DFT results

1. Cs2SiF6 in Fm-3m, +2% biaxial strain parallel to (111): DFT-PBEsol average volume per atom 19.7 Å^3/atom [experiment: unstrained Cs2SiF6 (Fm-3m): volume = 19.52 Å³/atom (diffraction)]
2. strontium tungsten tin oxide Sr4WSnO8 in P4/mmm, +4.5% [100] uniaxial strain: DFT-PBEsol average DOS within approximately ±0.4 eV of the Fermi level 0.244 states/eV per atom, elastic strain energy 18.15 meV/atom, uniaxial tensile stress (negative in compression) 8.286 GPa
3. LaHgGa intermetallic in P63/mmc: r2SCAN+D3(BJ) average volume per atom 25.0 Å^3/atom
4. Ti8Ni intermetallic in I4/mmm: DFT-PBEsol average DOS within approximately ±0.2 eV of the Fermi level 1.725 states/eV per atom
5. As4Te3 in R-3m: DFT-HSE06 calculated energy band gap 0.00 eV
6. yttrium tantalum sulfide YTaS4 in P2/m: rVV10 calculated energy band gap 0.17 eV
7. C28H16S2 in P21/c, under 1.5 GPa pressure: HSE06+D3(BJ) (remark: without LO-TO splitting) top zone-centre optical mode 3308 cm⁻¹
8. HfCdGa2 intermetallic in P4/mmm: DFT-PBEsol calculated energy band gap 0.00 eV
9. NiZn2O4 in Imma, -0.75% biaxial strain in the (010) plane: PBEsol+DMFT calculated energy band gap 0.00 eV
10. copper iron phosphide CuFeP2 in P21/m: DFT-PBEsol calculated energy band gap 0.00 eV
11. NaYIn2I6 in R3: WC directionally averaged hole effective mass (harmonic mean) 1.375 m0
12. H3CdSI3 in P1: rev-vdW-DF2 heat of formation -0.42 eV per atom
13. aluminum selenide AlSe, free-standing 2D crystal, strained +2% along both in-plane axes: DFT (LDA) ionization potential 5.97 eV
14. Ti5Al11 intermetallic in P4mm, +1.2% [110] uniaxial strain: HSEsol average DOS within approximately ±0.4 eV of the Fermi level 0.313 states/eV per atom
15. cadmium zinc selenide CdZnSe2 in P3m1: DFT-r2SCAN lowest zone-center optical phonon frequency (negative if imaginary) 42.44 cm⁻¹
16. ZrHfGaC in P3m1: DFT-r2SCAN average volume per atom 16.6 Å^3/atom
17. strontium tantalum oxide SrTa2O6 in C2/m: HSE06+BSE binding energy E_b of the lowest-energy direct exciton 1.084 eV, E_opt (first bright exciton) 4.822 eV, real part of the complex refractive index at 589 nm with excitonic effects 2.027
18. Ba2SrAlO in P4/mmm, on the lattice of Ba2SrInO: DFT (LDA) average DOS within approximately ±0.2 eV of the Fermi level 0.695 states/eV per atom, Voigt–Reuss–Hill shear modulus 24.30 GPa, Young's modulus (Voigt–Reuss–Hill average) 60.88 GPa, elastic stiffness constant C11 72.22 GPa, elastic stiffness constant C12 16.53 GPa, elastic stiffness constant C13 30.16 GPa
19. GaAlZn2Au4La2 in C222: DFT-HSE06 (remark: doubtful: the k-mesh, or the interpolation on it, may be too coarse) average DOS within approximately ±0.2 eV of the Fermi level 0.538 states/eV per atom
20. PbS in I4/mmm: r2SCAN+rVV10 calculated energy band gap 0.60 eV [experiment: PbS (Fm-3m): band gap = 0.41 eV (direct)]
21. Ga2Au2Sn intermetallic in P3m1: DFT (LDA) calculated energy band gap 0.00 eV
22. Pd4In3 intermetallic in R-3, +2.25% [1-100] uniaxial strain: DFT-PBEsol average volume per atom 16.8 Å^3/atom
23. HfGe in Immm: DFT-PBEsol compression modulus 129 GPa
24. Re3Ir intermetallic in Pm-3m, with the lattice vectors of Mn3Ir: SevenNet-0 (machine-learned potential) polycrystalline longitudinal elastic wave velocity v_l 6.820 km/s, v_t (polycrystal) 2.262 km/s, Debye temperature (elastic) 334.8 K